Calculated properties

Calculations on Sr2AlSbO6 in Fm-3m (at 10 GPa) with PBE yield a unit cell dimension a of 7.720 Å, a crystal density of 6.064 g/cc, a mean distance to the closest neighbouring atom of 2.067 Å, a smallest first-neighbour distance of antimony of 1.969 Å, a distance from Sb to its farthest first-shell neighbor of 1.969 Å and a volume change of -5.551 %.

Calculations on ZnB2CSi in Pmn2_1 with PBEsol yield a unit cell dimension a of 2.880 Å, a length of lattice vector b of 10.90 Å, a c-axis length of 3.951 Å, a crystal density of 3.404 g/cc, a mean distance to the closest neighbouring atom of 1.839 Å and a smallest first-neighbour distance of silicon of 2.063 Å.

With PBEsol, we obtain for ordered PbZr0.5Ti0.5O3 in R3m (-1.6% biaxial strain in the (0001) plane) a unit cell dimension a of 5.616 Å, a c-axis length of 14.36 Å, a crystal density of 8.252 g/cc, a mean distance to the closest neighbouring atom of 2.053 Å, a smallest first-neighbour distance of oxygen of 1.885 Å and a distance from O to its farthest first-shell neighbor of 2.040 Å.

With PBEsol, we obtain for Ga6PAs5 in P3m1 a unit cell dimension a of 3.964 Å, a c-axis length of 19.61 Å, a crystal density of 5.127 g/cc and a mean distance to the closest neighbouring atom of 2.424 Å.

Calculations on Zr2NiZnGe2 in Immm (-1.6% biaxial strain in the (010) plane) with PBEsol yield a unit cell dimension a of 3.653 Å, a length of lattice vector b of 3.879 Å, a c-axis length of 13.32 Å, a crystal density of 7.951 g/cc, a mean distance to the closest neighbouring atom of 2.576 Å and a smallest first-neighbour distance of nickel of 2.480 Å.

Calculations on AgInBi in Imm2 (-1% uniaxial strain along [010]) with r²SCAN yield a unit cell dimension a of 3.212 Å, a length of lattice vector b of 4.322 Å, a c-axis length of 10.83 Å, a crystal density of 9.537 g/cc, a mean distance to the closest neighbouring atom of 3.116 Å and a smallest first-neighbour distance of bismuth of 3.212 Å.

With PBEsol, we obtain for CuPt-ordered GaAlAs2 in R3m a unit cell dimension a of 4.012 Å, a c-axis length of 19.65 Å, a crystal density of 4.483 g/cc and a mean distance to the closest neighbouring atom of 2.456 Å.

Calculations on TaMoS2Se2 in P3m1 with PBE+D3(BJ) yield a unit cell dimension a of 3.290 Å, a c-axis length of 12.32 Å, a crystal density of 7.176 g/cc, a mean distance to the closest neighbouring atom of 2.477 Å, a smallest first-neighbour distance of selenium of 2.540 Å and a distance from Se to its farthest first-shell neighbor of 2.581 Å.

Calculations on cubic SrTiO3 in Pm-3m with PBEsol yield a unit cell dimension a of 3.896 Å, a crystal density of 5.153 g/cc and a mean distance to the closest neighbouring atom of 2.109 Å. Experiment gives it a = 3.9 Å (cubic) and a density of 5.13 g/cm³ (specific gravity).

With PBE, we obtain for TiWO5 in I4mm a unit cell dimension a of 5.175 Å, a c-axis length of 9.290 Å, a crystal density of 4.160 g/cc and a mean distance to the closest neighbouring atom of 1.861 Å.

With LDA, we obtain for In2S3 in I4_1/amd a unit cell dimension a of 7.567 Å, a c-axis length of 32.21 Å, a crystal density of 4.694 g/cc, a mean distance to the closest neighbouring atom of 2.494 Å and a shortest In nearest-neighbor distance of 2.456 Å. As measured, it has a = 10.72 Å (β) and a density of 4.63 g/cm³ (β, 300 K).

Calculations on Mn2PtPd in Pmmm with PBE yield a unit cell dimension a of 2.824 Å, a length of lattice vector b of 3.680 Å, a c-axis length of 5.659 Å, a crystal density of 11.61 g/cc and a mean distance to the closest neighbouring atom of 2.713 Å.

Calculations on ZrTi3NbN5 in I4mm with PBE yield a unit cell dimension a of 3.093 Å, a c-axis length of 21.78 Å, a crystal density of 6.340 g/cc, a mean distance to the closest neighbouring atom of 2.118 Å, a smallest first-neighbour distance of titanium of 2.059 Å and a distance from Ti to its farthest first-shell neighbor of 2.236 Å.

With rev-vdW-DF2, we obtain for hexagonal Ge2Sb2Te5 (+2% uniaxial strain along [1-100]) a unit cell dimension a of 4.338 Å, a c-axis length of 16.98 Å, a crystal density of 6.235 g/cc, a mean distance to the closest neighbouring atom of 3.005 Å, a smallest first-neighbour distance of germanium of 2.990 Å and a distance from Ge to its farthest first-shell neighbor of 3.029 Å. Experimentally, unstrained Ge2Sb2Te5 (hexagonal, P-3m1) has a = 4.225, c = 17.239 Å. Experimentally, unstrained Ge2Sb2Te5 (trigonal, P-3m1) has a density of 6.441 g/cm³ (X-ray density).

Calculations on PbMg2SSe2 in P-3m1 with PBE yield a unit cell dimension a of 3.973 Å, a c-axis length of 10.00 Å, a crystal density of 5.414 g/cc and a mean distance to the closest neighbouring atom of 2.786 Å.

Calculations on Re2N3F3 in C2 (+1.5% uniaxial strain along [001]) with PBEsol yield a unit cell dimension a of 8.482 Å, a length of lattice vector b of 5.149 Å, a c-axis length of 4.672 Å, a crystal density of 7.703 g/cc, a mean distance to the closest neighbouring atom of 1.858 Å and a smallest first-neighbour distance of fluorine of 1.984 Å.

With PBEsol, we obtain for MgLa2GeO6 in P4/mmm a unit cell dimension a of 3.868 Å, a c-axis length of 7.666 Å, a crystal density of 6.815 g/cc and a mean distance to the closest neighbouring atom of 2.033 Å.

Calculations on Na8Ti3SnO12 in C2 with PBEsol yield a unit cell dimension a of 5.368 Å, a length of lattice vector b of 9.306 Å, a c-axis length of 10.96 Å, a crystal density of 3.930 g/cc, a mean distance to the closest neighbouring atom of 2.083 Å and an angle between the a and c axes of the conventional cell of 99.81 deg.

With PBE, we obtain for CaCO3 in Pnma (-2% uniaxial strain along [001]) a unit cell dimension a of 6.728 Å, a length of lattice vector b of 8.570 Å, a c-axis length of 4.452 Å, a crystal density of 2.590 g/cc, a mean distance to the closest neighbouring atom of 1.514 Å and a smallest first-neighbour distance of calcium of 2.380 Å. In experiments on CaCO3 (Pnma), a = 5.742, b = 4.961, c = 7.97 Å (diffraction, on the paper's own axes). In experiments on unstrained CaCO3 (aragonite, Pnma), the density is 2.947 g/cm³ (measured specific gravity).

Calculations on GaAlNAs in P3m1 (+2% biaxial strain in the (0001) plane) with PBEsol yield a unit cell dimension a of 3.632 Å, a c-axis length of 5.924 Å, a crystal density of 4.554 g/cc, a mean distance to the closest neighbouring atom of 2.071 Å, a smallest first-neighbour distance of gallium of 2.159 Å and a distance from Ga to its farthest first-shell neighbor of 2.159 Å.

With PBE+U, we obtain for Eu5Au2Bi in I4/mcm a unit cell dimension a of 8.460 Å and a c-axis length of 15.04 Å.

Calculations on hcp Rh (at 1.5 GPa) with r²SCAN yield a unit cell dimension a of 2.702 Å, a c-axis length of 4.347 Å, a crystal density of 12.44 g/cc, a mean distance to the closest neighbouring atom of 2.675 Å, a smallest first-neighbour distance of rhodium of 2.675 Å and a distance from Rh to its farthest first-shell neighbor of 2.702 Å. Experiment gives Rh (fcc, Fm-3m) at ambient pressure a density of 12.4 g/cm³ (298 K).

With PBE, we obtain for ordered NaTa0.5Nb0.5O3 in Amm2 (+1.6% uniaxial strain along [010]) a unit cell dimension a of 7.882 Å, a length of lattice vector b of 5.727 Å, a c-axis length of 5.653 Å, a crystal density of 5.411 g/cc, a mean distance to the closest neighbouring atom of 2.035 Å and a smallest first-neighbour distance of tantalum of 1.932 Å.

With PBE, we obtain for Hf3CN2 in P-3m1 (+0.8% biaxial strain in the (0001) plane) a unit cell dimension a of 3.274 Å, a c-axis length of 7.896 Å, a crystal density of 13.04 g/cc, a mean distance to the closest neighbouring atom of 2.284 Å, a smallest first-neighbour distance of nitrogen of 2.277 Å and a distance from N to its farthest first-shell neighbor of 2.343 Å.